Calculated properties

Hg3CdSe2Te2 (11-20) (space group R3m), 11.2 Å film
functional: HSE12
calculated min. direct gap: 1.395 eV

BiSrCs (101) (space group P4/nmm), 9.6 Å film
functional: WC
calculated min. direct gap: 0.790 eV

RhPoAt (space group C2/m), sheet, 3 layers
functional: HSE06+D3(BJ)
calculated min. direct gap: 1.065 eV

Sn2GeSi (space group P21/m)
functional: HSE06 hybrid DFT
calculated min. direct gap: 0.571 eV

ZrHfS2Te2 (space group Cm)
functional: HSE06+D3(BJ)
calculated min. direct gap: 0.699 eV

LiN3 (11-20) (space group R-3m), 6.5 Å film
functional: GW (G₀W₀@r²SCAN)
remark: doubtful
calculated min. direct gap: 8.387 eV

BaSrTe2 (space group R-3m), (11-20) surface, 9.6 Å film
functional: HSE06 hybrid DFT
calculated min. direct gap: 2.561 eV

CdAg2GeS4 (100) (space group I-42m), 13.9 Å film
functional: DFT (PBEsol)
calculated min. direct gap: 0.989 eV
measured: bulk CdAg2GeS4 (Pna21): band gap = 2.32 eV (UV/vis/NIR diffuse reflectance)

VCoO4 (space group Cmcm)
functional: r²SCAN+rVV10
calculated min. direct gap: 1.196 eV

alpha-TeO2 (space group P41212), (100) surface, 9.7 Å film
functional: HSE03
calculated min. direct gap: 3.810 eV
measured: bulk TeO2 (alpha-TeO2 (paratellurite), P41212): smallest direct gap = 3.79 eV (powder, diffuse reflectance spectroscopy)

Ga4ZnAs4S (space group R3m)
functional: r2SCAN meta-GGA
calculated min. direct gap: 1.040 eV

GaInPSb (100) (space group Pmm2), 6.3 Å film
functional: sX-LDA
remark: doubtful: the gap is so narrow that the bands may be crossed or inverted
calculated min. direct gap: 0.434 eV

In2ZrI6 (space group R-3), sheet, 1 layer
functional: HSE06 hybrid DFT
calculated min. direct gap: 2.046 eV

BaO6Cl2 (010) (space group Fdd2), 6.7 Å film
functional: HSE06 hybrid DFT
calculated min. direct gap: 7.087 eV

LaBaNO (11-20) (space group R3m), 9.4 Å film
functional: HISS
calculated min. direct gap: 1.812 eV

AlLiRb2F6 (11-20) (space group P-3m1), 5.9 Å film
functional: sX-LDA
calculated min. direct gap: 8.024 eV

BiLaCa2O6 (11-20) (space group R-3), 6.0 Å film
functional: DFT (PBEsol)
calculated min. direct gap: 1.378 eV

Ag2TeI6 (space group P-31m), sheet, 4 layers
functional: rVV10
calculated min. direct gap: 0.886 eV

In2ScYN4 (space group P21/m)
functional: HISS
calculated min. direct gap: 2.879 eV
reciprocal of the direction-averaged inverse hole effective mass: 0.540 m_e

Ca2CdAs2 (space group Cmc21), (100) surface, 8.6 Å film
functional: HSE06 hybrid DFT
calculated min. direct gap: 1.071 eV
measured: bulk Ca2CdAs2 (Cmc21): band gap = 1.0 eV (UV/vis absorption)

Cd4MgS5 (100) (space group I-4m2), 4.1 Å film
functional: HSE06 hybrid DFT
calculated min. direct gap: 3.211 eV

TlF (space group Pbcm), sheet, 1 layer
functional: r²SCAN+rVV10
calculated min. direct gap: 4.037 eV

SbAsO3 (space group P21/c)
functional: r²SCAN+D3(BJ)
calculated min. direct gap: 3.935 eV

InSbO3 (11-20) (space group R3m), 11.9 Å film
functional: DFT-LDA
remark: doubtful: the cells may differ in a second way, such as a distortion that only some of them made, so their differences needn't come from the stated change
calculated min. direct gap: 2.745 eV

Cd3Se2Te (010) (space group Cc), 7.6 Å film
functional: HISS
calculated min. direct gap: 2.432 eV

Sr5S4Se (space group C2/m)
functional: DFT (PBEsol)
calculated min. direct gap: 2.572 eV

SnO2 (space group P-3m1), sheet, 1 layer
functional: DFT-LDA
calculated min. direct gap: 3.344 eV
measured: SnO2 (P42/mnm): band gap = 3.5 eV (n-type electrode)

BiScO3 (001) (space group Pnma), 11.1 Å film
functional: HSE06 hybrid DFT
calculated min. direct gap: 3.486 eV

HgCaBr2 (11-20) (space group R-3m), 18.7 Å film
functional: HSE06 hybrid DFT
remark: doubtful: the result may owe much to the strain of another method's geometry
calculated min. direct gap: 2.073 eV

MoTe2 (space group P63mc), sheet, 3 layers
functional: HSE06 hybrid DFT
calculated min. direct gap: 1.449 eV
measured: MoTe2 (P63/mmc): smallest direct gap = 1.06 eV (roughly, as the A exciton's energy, at an unstated temperature, by spectroscopic ellipsometry, on exfoliated multilayer flakes)

WLiNa3O5 (010) (space group P-1), 11.4 Å film
functional: N12-SX
calculated min. direct gap: 4.229 eV

Al2InB2As5 (11-20) (space group R3m), 3.8 Å film
functional: HSE06 hybrid DFT
calculated min. direct gap: 2.105 eV